{"formula": "Pb3Ge2Si", "sg": "P3m1", "xc": "DFT-LDA", "mean atomic volume [A^3/atom]": 28.8}
{"formula": "Al3Pt2CoTa3", "sg": "P-62c", "xc": "DFT (PBE)", "E_f [eV per atom]": -0.56}
{"formula": "W2TaMoN4", "sg": "P2/m", "case": "at a pressure of 2.5 GPa", "xc": "SevenNet-l3i5 (machine-learned potential)", "mean atomic volume [A^3/atom]": 10.4}
{"formula": "CuO", "sg": "P42/mmc", "case": "ε_[100] = -1%, uniaxial", "xc": "DFT (PBEsol)", "mean atomic volume [A^3/atom]": 10.7, "expt.": "unstrained CuO (C2/c): volume = 10.13 Å³/atom (diffraction)"}
{"formula": "Ru2LaNaO6", "sg": "Amm2", "case": "(001) plane strained biaxially by +1%", "xc": "DFT (PBE)", "computed band gap [eV]": 0.00}
{"formula": "TaCoBa2O6", "sg": "P4/mmm", "case": "at a pressure of 12 GPa", "xc": "DFT (PBEsol)", "mean atomic volume [A^3/atom]": 11.9}
{"formula": "GeSiO4", "sg": "P63", "case": "at a pressure of 12 GPa", "xc": "PET-OMAD-S+D3(BJ) (machine-learned potential)", "mean atomic volume [A^3/atom]": 13.6}
{"formula": "Al4N3P", "sg": "P-6m2", "xc": "r2SCAN+D3(BJ)", "remark": "doubtful", "E_f [eV per atom]": -0.26}
{"formula": "GeNb2O6", "sg": "R3", "xc": "MACE-MPA-0 (machine-learned potential)", "lowest q = 0 optical phonon frequency ν_opt (minus sign if imaginary) [cm-1]": 36.15}
{"formula": "In2GaAsSb2", "sg": "Pmn21", "xc": "PET-OMat-S (machine-learned potential)", "bulk modulus B [GPa]": 43}
{"formula": "Ta2CuAgO6", "sg": "R32", "case": "ε_[0001] = -0.5%, uniaxial", "xc": "DFT (PBEsol)", "energy difference ΔE with respect to the unstrained lattice [meV per atom]": 0.166, "uniaxial stress (tension positive) [GPa]": -0.807}
{"formula": "TlW3O9", "sg": "P6mm", "case": "ε_biax = -3.6% in the (10-10) plane, all other strains zero", "xc": "DFT (PBE)", "DOS near E_F (about ±0.4 eV) [states/eV per atom]": 0.137, "mean biaxial stress (tension positive) [GPa]": -20.61}
{"formula": "orthorhombic BaI2", "xc": "DFT-LDA", "mean atomic volume [A^3/atom]": 38.7, "expt.": "volume = 42.18 Å³/atom (diffraction)"}
{"formula": "GaSe", "case": "nanosheet, lattice parameters set to GaTe values", "xc": "DFT (PBEsol)", "ionization potential (IP) [eV]": 5.62}
{"formula": "Sn2Fe3La", "sg": "P6/mmm", "case": "(0001) plane strained biaxially by +0.8%", "xc": "MACE-MPA-0 (machine-learned potential)", "mean atomic volume [A^3/atom]": 19.4}
{"formula": "Ge2SSe", "case": "nanosheet, uniaxial ΔL/L_0 = +2% along the in-plane direction orthogonal to a shortest lattice vector", "xc": "HSE06@PBE", "ionization potential (IP) [eV]": 4.50}
{"formula": "Si5C2Ge3", "sg": "I-4m2", "case": "(001) plane strained biaxially by +3%", "xc": "DFT (PBEsol)", "mean atomic volume [A^3/atom]": 16.6}
{"formula": "Cd5S4Te", "sg": "I-4m2", "xc": "DFT (PBEsol)", "density ρ [g/cm^3]": 5.124, "average nearest-neighbor distance [Å]": 2.562, "cell length a [Å]": 4.234, "length of lattice vector c [Å]": 29.58, "mean Cd-site bond distance (CN = 4) [Å]": 2.585}
{"formula": "PtHfS2Se2", "case": "nanosheet, strained +3.2% along both in-plane axes", "xc": "DFT (PBEsol)", "remark": "doubtful", "electron affinity χ [eV]": 5.23}
{"formula": "TiHfSr2O6", "sg": "I4/m", "xc": "DFT (PBE)", "remark": "doubtful: it includes the strain energy of another functional's geometry", "E_f [eV per atom]": -3.20}
{"formula": "Ga2CaSe4", "sg": "I-4", "xc": "PET-OMAD-S (machine-learned potential)", "remark": "without LO-TO splitting", "maximum zone-center phonon frequency (no LO-TO splitting) [cm-1]": 259}
{"formula": "cubic perovskite AlBiO3", "sg": "Pm-3m", "xc": "PET-OMat-S+D3(BJ) (machine-learned potential)", "mean atomic volume [A^3/atom]": 10.6}
{"formula": "ScInN2", "sg": "P4/mmm", "case": "-0.5% uniaxial strain along [100]", "xc": "HSE06 hybrid DFT", "computed band gap [eV]": 1.67}
{"formula": "8H-ZnS", "case": "ε_[0001] = -1.5%, uniaxial", "xc": "Stillinger-Weber (force field)", "energy difference ΔE with respect to the unstrained lattice [meV per atom]": 0.896, "uniaxial stress (tension positive) [GPa]": -1.039}
{"formula": "W3MoS2Se6", "case": "nanosheet, strained -3% along both in-plane axes", "xc": "HSE06@PBE", "computed direct band gap [eV]": 2.009}
{"formula": "In2AgZn", "sg": "Fm-3m", "case": "on the lattice of Mg2AgZn", "xc": "DFT (PBE)", "average nearest-neighbor distance [Å]": 2.875, "mean In-site bond distance (CN = 8) [Å]": 2.875}
{"formula": "Al4Ir2Ru2Mo", "sg": "P3m1", "case": "uniaxial strain ∥ [0001]: +3%, transverse dimensions constant", "xc": "DFT (PBEsol)", "computed band gap [eV]": 0.00}
{"formula": "ZrHf3N4", "sg": "Pm-3m", "xc": "DFT (PBE)", "mean atomic volume [A^3/atom]": 11.8}
{"formula": "GaFe2Sb", "sg": "P21", "case": "(001) plane strained biaxially by -2.4%", "xc": "DFT (PBE)", "mean atomic volume [A^3/atom]": 14.3}
{"formula": "hexagonal FeGe", "case": "FM ordering", "xc": "DFT (PBE)", "remark": "doubtful: it includes the strain energy of another functional's geometry", "E_f [eV per atom]": -0.12}
{"formula": "HgGeSe2", "sg": "Pmn21", "case": "(001) plane strained biaxially by +2.4%", "xc": "SCAN", "remark": "doubtful: it relaxed to a cell whose proportions differ from the given one's by over 8%", "energy difference ΔE with respect to the unstrained lattice [meV per atom]": 3.870, "mean biaxial stress (tension positive) [GPa]": 1.194}
{"formula": "HfZrSnO6", "sg": "P3m1", "xc": "r2SCAN meta-GGA", "CBM effective mass [m_0]": 0.76}